DFT results

[r²SCAN+rVV10 shifted to the HSE06 gap] CsLiCu2I4 (I222): lowest photon energy with direct absorption coefficient α_dir ≥ 1 μm⁻¹ = 4.26 eV, computed excess of the optical onset over the energy gap = 0.42 eV, lowest photon energy with direct absorption coefficient α_dir ≥ 10 μm⁻¹ = 4.26 eV, direct contribution to the absorption coefficient at 589 nm = 0.00 per μm, limiting efficiency of a 0.5-micrometre-thick solar cell based on the direct absorption spectrum = 0.0 %
[r²SCAN] monoclinic Ag2AuGa2 (C2/c): density of states at the Fermi level with spin-orbit coupling = 0.27 per eV per atom
[r²SCAN] monoclinic Sc4CN (P2/m): average imaginary part of the interband relative permittivity (800–2500 nm) = 15
[r²SCAN] rhombohedral Li3CmS3 (R-3): energy above the hull (EAH) = 12 meV per atom, energy of cohesion = 4.26 eV per atom, mass density = 4.31 g/cm3, total moment μ_tot = 0.00 μB per formula unit, formation energy E_f calculated with spin–orbit coupling (SOC) = -1.766 eV per atom
[r²SCAN] trigonal Y2CuAl3 (P3m1): imaginary part of the interband dielectric function at 3 eV = 13, imaginary part of the interband dielectric function at 5 eV = 7.4
[r²SCAN] orthorhombic BaSrSiO4 (P2_12_12_1): B/G ratio = 1.76, longitudinal sound velocity = 5.49 km/s, transverse sound velocity = 3.12 km/s, mean acoustic wave velocity = 3.47 km/s, θ_D = 421 K, theoretical minimum κ_L = 1.1 W m-1 K-1
[r²SCAN] tetragonal PaPu4O10 (I4/m): cell volume per atom = 13 A^3/atom
[HSE] orthorhombic La2AgAlS5 (Cmc2_1): computed direct band gap = 2.26 eV, computed E_g (with SOC) = 2.18 eV
[r²SCAN+rVV10] orthorhombic C6H5ClIN (P2_12_12_1): cell volume per atom = 13 A^3/atom; vs expt.: volume 13.17 Å³/atom (90 K, diffraction)
[r²SCAN] hexagonal ScGaS2 (P6_3/mmc): bandgap pressure coefficient α_P = -123 meV/GPa, computed band gap volume deformation potential = 6.27 eV, computed volume deformation potential of the minimum direct band gap = 4.16 eV, bulk modulus = 51.0 GPa
[r²SCAN] orthorhombic Zr4GeP2 (Cmcm): unscreened free-electron (Drude) plasma energy = 2.24 eV, lowest of the three principal unscreened plasma energies = 1.87 eV, lowest plasmon excitation energy = 18.00 eV, solar absorptance at zero transmittance = 46 %, visible light transmittance of a 10 nm film = 32 %, hyperbolic bandwidth = 0.00 eV
[r²SCAN] orthorhombic Zr2Ti2In3 (Cmmm): mean Bader charge on zirconium atoms = 0.78 e, mean Bader charge on titanium atoms = 0.65 e, mean Bader charge on indium atoms = -0.96 e
[r²SCAN] hexagonal LaMg3Pd2 (P6/mmm): color coordinate L* = 83, color coordinate a* = 1, colour coordinate b* = 9, CIELAB chroma = 9
[HSE] trigonal LuSc2N3 (P-3m1): computed direct band gap = 1.80 eV, computed E_g (with SOC) = 0.82 eV
[r²SCAN] Ca5Au6 (Immm): density of states at the Fermi level with spin-orbit coupling = 0.61 per eV per atom
[r²SCAN+U] monoclinic Ca2LuWO6 (C2/m): magnetic moment per atom = 0.0 μB per atom